First-principles data

| crystal | space group | system | theory | result | measured |
|---|---|---|---|---|---|
| trigonal Ge$_{3}$Si$_{5}$C$_{5}$Sn$_{3}$ | P3m1, no. 156 | uniaxially strained by +2% along [1$\bar{1}$00], zero transverse strain | rev-vdW-DF2 | DOS near E$_{F}$ (about ±0.4 eV) 0.147 states/eV per atom; strain energy 2.766 meV atom⁻¹; stress along the uniaxial loading direction (positive for tension) 3.117 GPa | - |
| zinc-blende AlAs | F-43m | +0.5% biaxial strain in the (001) plane | CHGNet 0.3.0 (machine-learned potential) | strain energy 0.005 meV atom⁻¹; average in-plane stress (tensile positive) 0.087 GPa | - |
| monoclinic ordered Mg$_{0.5}$Zn$_{0.5}$O | Cm, no. 8 | at a pressure of 12 GPa | DFT (PBEsol) | cell parameter a 11.25 angstrom; b 3.218 angstrom; c-axis lattice parameter 5.499 angstrom; crystal density 4.628 g/cc; mean nearest-neighbour distance 1.915 angstrom; shortest Zn–neighbor distance in the first coordination shell 1.910 angstrom | - |
| trigonal ScGe$_{2}$SbTe$_{5}$ | P3m1, no. 156 | - | rev-vdW-DF2 | volume per atom 29.3 Å^3/atom | - |
| tetragonal ScNbO$_{4}$ | P$\bar{4}$m2, no. 115 | - | HSE06 hybrid DFT | theoretical band gap 3.32 eV | ScNbO4 (P2/c): optical gap = 4.8 eV (from a fit with excitons, not a Tauc plot, at room temperature, by diffuse reflectance, on a powder) |
| orthorhombic TlGaPAs | Pmm2, no. 25 | +1.5% isotropic strain within the (001) plane | mBJ | theoretical band gap 0.22 eV | - |
| cubic ordered Al$_{0.25}$Ga$_{0.75}$P | P$\bar{4}$3m, no. 215 | -2.4% isotropic strain within the (001) plane | DFT (PBEsol) | hole effective mass (harmonic mean over directions) 0.250 m_e; strain energy 10.76 meV atom⁻¹; average in-plane stress (tensile positive) -3.562 GPa | - |
| rhombohedral ordered MgSn$_{0.5}$Ge$_{0.5}$O$_{3}$ | R3, no. 146 | - | rigid-ion Morse (force field) | G$_{VRH}$ 106.9 GPa; isotropic Young's modulus in the Voigt–Reuss–Hill (VRH) scheme 272.7 GPa; C$_{11}$ 350.6 GPa; C$_{12}$ 128.2 GPa; C$_{13}$ 131.6 GPa; C$_{33}$ 339.8 GPa | - |
| monoclinic Sc$_{2}$B$_{3}$N$_{5}$ | C2, no. 5 | - | PET-MAD-S 1.6 (machine-learned potential) | G$_{VRH}$ 112.5 GPa; isotropic Young's modulus in the Voigt–Reuss–Hill (VRH) scheme 285.5 GPa; Poisson's ratio from the Hill-averaged bulk and shear moduli 0.270; longitudinal sound speed in the polycrystalline material 9.891 km s⁻¹; v$_{t}$ (polycrystal) 5.556 km s⁻¹; θ$_{D}$^el 892.6 K | - |
| orthorhombic ordered Ba$_{1.5}$Sr$_{0.5}$TiO$_{4}$ | Amm2, no. 38 | - | r2SCAN meta-GGA | heat of formation -3.33 eV/atom | - |
| cubic CaRh$_{2}$ | Fd$\bar{3}$m, no. 227 | at a pressure of 5 GPa | PET-OMat-S (machine-learned potential) | volume per atom 17.3 Å^3/atom | - |
| tetragonal BaSnO$_{2}$ | P4mm, no. 99 | - | DFT (PBEsol) | bulk modulus B 55 GPa | - |